Calculated properties

zirconium titanate (ZrTiO4) in Pmn21, (100)-oriented surface, t_film = 3.9 Å
functional: DFT-PBEsol
theoretical smallest direct gap: 4.238 eV
lab value: bulk ZrTiO4 (alloy, Pbcn): band gap = 3.65 eV (diffuse reflectance at room temperature)

MgZnSSe in P3m1
functional: DFT-PBE
theoretical smallest direct gap: 1.656 eV

SnSe2 in Fd-3m
functional: hybrid DFT (HSE06)
theoretical smallest direct gap: 1.197 eV
lab value: SnSe2 (P-3m1): smallest direct gap = 1.62 eV (optical measurement)

Cu2InAlO4 in P-3m1, (10-10)-oriented surface, t_film = 13.3 Å
functional: DFT-PBEsol
theoretical smallest direct gap: 0.811 eV

Al2NP in R3m, (11-20)-oriented surface, t_film = 8.6 Å
functional: DFT-PBE
theoretical smallest direct gap: 0.980 eV

InBAlAs3 in Imm2, (100)-oriented surface, t_film = 7.6 Å
functional: hybrid DFT (HSE06)
remark: doubtful: the step to a band edge, which was taken from another method's bands, may not hold here
theoretical smallest direct gap: 0.958 eV

Mg2SSe in P3m1
functional: HSE06@PBE
theoretical smallest direct gap: 3.671 eV

cubic silver oxide, (111)-oriented surface, t_film = 8.2 Å
functional: HSE06+D3(BJ)
theoretical smallest direct gap: 1.569 eV
lab value: bulk Ag2O (Pn-3m): band gap = 1.4 eV (direct, approximate)

beta-platinum(II) iodide, (010)-oriented surface, t_film = 17.0 Å
functional: hybrid DFT (HSE06)
theoretical smallest direct gap: 1.209 eV

Ga3As2Sb in Imm2, (010)-oriented surface, t_film = 12.4 Å
functional: DFT-PBEsol
theoretical smallest direct gap: 0.651 eV

pyrite iron disulfide
functional: PW91
theoretical smallest direct gap: 0.414 eV

SnAsSe3 in R-3, sheet, 2 layers
functional: HSE06@PBE
theoretical smallest direct gap: 1.053 eV

TiSiC2 in P3m1
functional: MS2
theoretical smallest direct gap: 1.289 eV

WSBr in F-43m, (001)-oriented surface, t_film = 15.1 Å
functional: DFT-PBE
theoretical smallest direct gap: 0.582 eV

Nb2S5 in Pmmn, sheet, 1 layer
functional: r2SCAN+rVV10
theoretical smallest direct gap: 1.068 eV

yttrium tantalate (YTaO4) in P21/c, (010)-oriented surface, t_film = 4.9 Å
functional: DFT-PBE
theoretical smallest direct gap: 4.343 eV
lab value: bulk YTaO4 (C2/c): optical gap = 5.0 eV (single crystal, absorption edge from Tauc plots of polarized transmittance)

Cu3In2AlO6 in C2/m
functional: r2SCAN+rVV10
theoretical smallest direct gap: 1.676 eV

Al4P2AsSb in Cm
functional: LAK
theoretical smallest direct gap: 1.503 eV

KO3Br in R3m
functional: hybrid DFT (HSE06)
theoretical smallest direct gap: 5.186 eV

K2PtC2, (11-20) surface slab, film thickness ~10 Å, plane indexed on the ordered lattice, Na replacing the outermost K atoms
functional: HSE06@PBE
theoretical smallest direct gap: 1.176 eV

Ge2SSe in P21/m, two-dimensional crystal, 2L
functional: PW91
theoretical smallest direct gap: 1.192 eV
lab value: bulk Ge2SSe (alloy, Pnma): smallest direct gap = 1.38 eV (polarised absorption and photoreflectance)

NaAlSSe in R3m, (11-20)-oriented surface, t_film = 16.2 Å
functional: DFT-PBE
theoretical smallest direct gap: 2.022 eV

HfO2 in P42/nmc, (100) surface, 3.6 Å film
functional: PBE0@PBE
theoretical smallest direct gap: 6.343 eV
lab value: bulk HfO2 (monoclinic, P21/c): smallest direct gap = 5.61 eV (powder, 300 K, diffuse reflectance)

Ga2SeS in P3m1, two-dimensional crystal, 1 monolayer
functional: HSE06@PBE
theoretical smallest direct gap: 3.195 eV

GaAl4As5 in Imm2, (100) surface, 8.1 Å film
functional: HSE06@PBE
theoretical smallest direct gap: 1.842 eV

zinc-blende SiGe in F-43m, (110)-oriented surface, 9.8 Å layer with hydrogen surface passivation
functional: DFT-PBE
theoretical smallest direct gap: 1.242 eV

B2AlP2As in P3m1
functional: DFT-PBE
theoretical smallest direct gap: 1.487 eV

MgZn2S2Se in P3m1
functional: PW91
theoretical smallest direct gap: 1.823 eV

BiSbTe3 in C2/m, two-dimensional crystal, 1 monolayer
functional: r2SCAN+rVV10
theoretical smallest direct gap: 1.149 eV

ZrGeO4, (001) film, about 11 Å thick, with S for the outermost O
functional: HSE06@PBE
theoretical smallest direct gap: 2.782 eV

GaAlAs2 in P3m1
functional: r2SCAN+D4
theoretical smallest direct gap: 1.265 eV

beta-beryllium oxide, (100)-oriented surface, t_film = 11.5 Å
functional: HSEsol
theoretical smallest direct gap: 7.202 eV
lab value: bulk BeO (wurtzite, P63mc): band gap = 10.6 eV